Calculated properties

With PBE+D3(BJ), we obtain for orthorhombic SiS2 [#72] a maximum zone-centre phonon frequency ω_max of the modelled cell of 611.5 cm-1.

Calculations on L10 NiPd [P4/mmm] (1 + 1 superlattice) with MEAM (force field) yield an atomic volume of 13 A^3/atom.

With GGA-PBEsol, we obtain for AlGaO3 [#8] an atomic volume of 10 A^3/atom.

With rev-vdW-DF2, we obtain for a 2D form of MoTe2 (two layers, turned 180°, Te over Mo) an interlayer binding energy of the bilayer of 0.359 J/m².

With HSE06, we obtain for a 2D form of BiSbSe3 (two layers, turned 180°, Se over a deeper Se) (remark: doubtful) an EA of 4.8 eV.

With PET-MAD-S 1.6 (machine-learned potential), we obtain for NbSF2 [#123] a C44 of 25.18 GPa and a maximum zone-centre phonon frequency ω_max of the modelled cell of 508.1 cm-1.

With PBE+D3(BJ), we obtain for ZrCl4 [#13] a density of 2.841 g/cm^3, an average nearest-neighbor distance of 2.392 Å, a cell length a of 6.297 Å, a b lattice parameter of 7.373 Å, a c lattice constant of 6.194 Å and a ∠(a, c) of the conventional cell of 108.7 degrees. Experimentally, it has a density of 2.8 g/cm³ (298 K) and a = 6.361, b = 7.407, c = 6.256 Å (X-ray diffraction, on the paper's own axes).

Calculations on AgLiF [#10] (1 + 1 superlattice) with GGA-PBEsol yield a ΔHf of -1.5 eV/atom.

Calculations on YBiO2Cl2 [P4mm] (1 + 1 superlattice) with LDA yield a CBM effective mass of 0.28 m0.

Calculations on CdHgSTe [Pmm2] with GGA-PBE yield a theoretical Eg of 0.0 eV.

Calculations on ordered In0.75Al0.25P [#8] with GGA-PBEsol yield a density of 4.277 g/cm^3, an average nearest-neighbor distance of 2.452 Å, a cell length a of 13.53 Å, a b lattice parameter of 4.083 Å, a c lattice constant of 7.067 Å and a ∠(a, c) of the conventional cell of 100.0 degrees.

Calculations on Ga2InScO6 [#187] (2 + 2 superlattice) with MACE-MPA-0 (machine-learned potential) yield a G_Hill of 75.06 GPa, a modulus of elasticity (Hill average) of 195.7 GPa, a Voigt-Reuss-Hill Poisson ratio ν_VRH of 0.303, an isotropic aggregate VP of 6.880 km s⁻¹, an aggregate shear-wave velocity VS of 3.655 km s⁻¹ and a Debye temperature from elastic constants of 536.0 K.

With PET-OMat-S (machine-learned potential), we obtain for NiPtFe2 [#123] an atomic volume of 13 A^3/atom.

With PBE+D3(BJ), we obtain for a 2D form of ordered In0.5Ga0.5S0.5Se0.5 (two layers, turned 180°, Se over In) an interlayer binding energy of the bilayer of 0.287 J/m².

With GGA-PBE, we obtain for PtPdGeSi [#6] (1 + 1 superlattice) a density of 10.44 g/cm^3, an average nearest-neighbor distance of 2.486 Å, a cell length a of 5.790 Å, a b lattice parameter of 3.608 Å, a c lattice constant of 6.125 Å and a ∠(a, c) of the conventional cell of 90.13 degrees.

Calculations on WTiC [#156] with MACE-MPA-0 (machine-learned potential) yield an atomic volume of 12 A^3/atom.

With HSE06, we obtain for a 2D form of BSb (two layers, parallel, Sb over B) (remark: doubtful) an EA of 4.3 eV.

Calculations on La6LuSc [Pmm2] (1 + 1 superlattice) with GGA-PBEsol yield a ΔHf of 0.1 eV/atom.

Calculations on Ni6MoCr [#11] (2 + 2 superlattice) with AM05 (remark: not the ground state) yield a density of states N(E) averaged over approximately EF ± 0.4 eV of 1.011 states/eV per atom and a largest single-site spin moment (m_max) of 0.003 μ_B.

Calculations on CrNF [#65] with PBEsol+U yield a density of states N(E) averaged over approximately EF ± 0.4 eV of 0.232 states/eV per atom, a spin polarization near the Fermi level of 99.82 % and a largest single-site spin moment (m_max) of 2.788 μ_B.

With MACE-MPA-0 (machine-learned potential), we obtain for CuSrBaO2Te [#123] (2 + 2 superlattice) a C44 of 26.25 GPa, a Voigt-Reuss-Hill Poisson ratio ν_VRH of 0.269, an isotropic aggregate VP of 4.178 km s⁻¹, an aggregate shear-wave velocity VS of 2.350 km s⁻¹ and a Debye temperature from elastic constants of 281.7 K.

With SCAN, we obtain for SnCu2Mg2Sb [#115] (1 + 1 superlattice) a theoretical Eg of 0.0 eV.

With GGA-PBE, we obtain for ZrN [P63/mmc] an atomic volume of 12 A^3/atom. In experiments on ZrN (Fm-3m), the volume is 11.99 Å³/atom (diffraction).

With GGA-PBE, we obtain for InYAg2Te4 [#17] (2 + 2 superlattice) a ΔHf of -0.5 eV/atom.